Computed values

According to r2SCAN+D3(BJ), tellurium dioxide (P4<sub>2</sub>/mbc, no. 135) (remark: without LO-TO splitting) has an ω<sub>max</sub>(Γ) of 809 1/cm. Experiment gives TeO2 (alpha-TeO2 tetragonal, P41212) a highest zone-centre phonon of 784 cm⁻¹ (single crystal, polarized Raman).
According to HSE06 hybrid DFT, MgGeS<sub>2</sub> (P6<sub>3</sub>mc, no. 186) has a calculated energy gap of 2.02 eV.
At the PET-OMAD-S (machine-learned potential) level, NbCd2Ag (P4/mmm) shows a single-crystal elastic constant C44 of 67.60 GPa, an isotropic Poisson ratio (VRH) of 0.370, a longitudinal wave speed c<sub>L</sub> in a polycrystal of 3.898 km s⁻¹, a transverse sound velocity v<sub>t</sub> of the polycrystalline aggregate of 1.769 km s⁻¹ and a θ<sub>D</sub>^el of 226.4 K.
According to r2SCAN meta-GGA, CdSiBr<sub>6</sub> (R-3, no. 148) (remark: without LO-TO splitting) has an ω<sub>max</sub>(Γ) of 297 1/cm.
According to HSE06+D3(BJ), Bi<sub>3</sub>SbS<sub>4</sub>Br<sub>4</sub> (P1, no. 1) (remark: without LO-TO splitting) has an ω<sub>max</sub>(Γ) of 333 1/cm.
According to DFT (PBEsol), Mg<sub>2</sub>BiN (R-3m, no. 166) has an average DOS within approximately ±0.2 eV of the Fermi level of 0.121 states/eV per atom.
According to vdW-DF3-opt2, SrLa<sub>2</sub> (I4/mmm, no. 139) has a heat of formation of 0.07 eV per atom.
At the HSE06 hybrid DFT level, Ga<sub>2</sub>B<sub>5</sub>N<sub>6</sub>P (R3m, no. 160) (remark: doubtful) shows a calculated energy gap of 0.46 eV.
At the HSE06 hybrid DFT level, ordered Al<sub>1.5</sub>Ga<sub>0.5</sub>CO (Fmm2, no. 42) (under uniaxial strain of +1.6% in the [010] direction) shows a calculated energy gap of 2.00 eV.
According to rMS-RPBEl, Ti3Li (P4/mmm) has a heat of formation of 0.17 eV per atom.
According to HSE06 hybrid DFT, Sc<sub>3</sub>Te<sub>2</sub>S<sub>2</sub> (C2/m, no. 12) has an average DOS within approximately ±0.4 eV of the Fermi level of 0.256 states/eV per atom.
According to r2SCAN+SOC, SnPbGe7Si (Cm) has a volume of 25.2 Å³/atom.